Simulation summary

NaFeO2 [P41212] by Boltzmann equation in r²SCAN+U → relative contribution of phonon coherences to the lattice thermal conductivity at 300 K (BTE, r2SCAN+U) 12.30 %, mean fractional phonon linewidth ⟨Γ/ω⟩ at T = 300 K from r²SCAN+U 3.5 %
GaAcN(11-20) slab [R-3m, no. 166] by r²SCAN+rVV10 → WF 3.0 eV
X2-lutetium monosilicate [C2/c, no. 15] by Boltzmann equation in the hybrid HSE06 → relative coherence contribution to the lattice thermal conductivity at 300 K (BTE, HSE06) 10.84 %, ratio of κ_L along the most conductive direction to that along the least conductive at 300 K (Boltzmann transport, HSE06) 1.31, lowest directional lattice thermal conductivity at 300 K from the Boltzmann transport equation with HSE06 2.88 W/m-K, HSE06-BTE average phonon linewidth normalized by frequency at 300 K 1.86 %, Tr(κ_ph)/3 at 300 K at the HSE06 level 3.46 W/m-K [lab value: thermal conductivity 5.3 W/(m K) (monoclinic C, single crystal)]
TiHf3Ba4O12 [P4/mmm, no. 123] by HSE06, of the electrons alone, at long wavelengths → refractive index n 2.096, optical anisotropy Δn 0.004
BaCuTeF [P4/nmm] by r2SCAN meta-GGA → formation enthalpy -2.1 eV/atom
CaTi3Bi4 [Fmmm] by r2SCAN meta-GGA → magnetic moment 0.0 μB/atom
SmPtGa [Pnma] by r²SCAN with the coupling to phonons → electronic heat capacity coefficient γ_el (r2SCAN functional) 6.15 mJ/(mol K²)
La4GeTe3 [Cmmm] by r2SCAN meta-GGA → cell volume per atom 34 Å³/atom
MgAg2GeS4 [Pc, no. 7] by r2SCAN meta-GGA → G 16 GPa, E-modulus 45 GPa
RuMnSr2O6 [I4/m, no. 87] by r2SCAN meta-GGA → cell volume per atom 12 Å³/atom
Ni5Lu [P6/mmm, no. 191] by r2SCAN meta-GGA → cell volume per atom 13 Å³/atom [lab value: volume 13.39 Å³/atom (diffraction)]
AlGaSb2 [R3m, no. 160] by HSEsol → magnetic moment 0.0 μB/atom
CdHgMg2Se4(001) slab [I-42m, no. 121] by r2SCAN meta-GGA → surface energy σ 0.6 J/m^2
Al3Mn4Ti2(11-20) slab [P-3m1, no. 164] by r2SCAN meta-GGA → surface energy σ 1.7 J/m^2
HgMgTe2 [R3m, no. 160] by Boltzmann equation in r²SCAN+rVV10 → ratio of largest to smallest principal lattice thermal conductivity at 300 K from the phonon Boltzmann equation at the r²SCAN level 1.57, lattice thermal conductivity along the least conductive direction at 300 K (BTE, r2SCAN) 1.13 W/m-K, mean phonon Γ/ω (r2SCAN+vdW, 300 K) 5.8 %, mean κ_lat at T = 300 K obtained by solving the phonon Boltzmann equation with r2SCAN force constants 1.56 W/m-K
Y2MnFeO6 [P21/c], temperature: 300 by Boltzmann equation in r²SCAN+U → mean fractional phonon linewidth ⟨Γ/ω⟩ at T = 300 K from r²SCAN+U 2.2 %, relative contribution of phonon coherences to the lattice thermal conductivity at 300 K (BTE, r2SCAN+U) 10.13 %
Ta5Ge3(114) slab [I4/mcm, no. 140] by r2SCAN meta-GGA → surface energy σ 2.2 J/m^2
VIr3 [Pm-3m] by r2SCAN meta-GGA → K_0 349 GPa
AgZn2BO4 [I-42m] by r2SCAN meta-GGA → formation enthalpy -1.6 eV/atom
YTiO3F [C2/m] by HSE06 hybrid DFT → calculated bandgap energy 5.3 eV
zinc blende magnesium selenide by r2SCAN meta-GGA → piezoelectric d coefficient for hydrostatic loading 0.0 pC/N, maximum shear piezoelectric coefficient 8.4 pC/N, highest piezoelectric coupling k² for thickness-shear vibration 3.0 %, sensor FOM (clamped thin film) 3.7 GV/m
V2RhCaBa2F14 [C2/c, no. 15] by r²SCAN+U → volumetric mass density 4.66 g/cm³, E_hull (compound itself excluded from the hull) 56 meV atom⁻¹
stannite-type CZGeS by HSE06 hybrid DFT → calculated lowest direct bandgap 1.68 eV [lab value: band gap 2.25 eV (stannite, 300 K, direct)]
In3AgMg6 [P2_1/m, no. 11] by r²SCAN+rVV10 → G 20 GPa, E-modulus 52 GPa